DFT results

Formula & Space group & Theory & Volume [Å³ per atom] & lab value \\
\hline
3C-silicon carbide & F$\bar{4}$3m & DFT-PBEsol & 10 & volume = 10.35 Å³/atom (diffraction) \\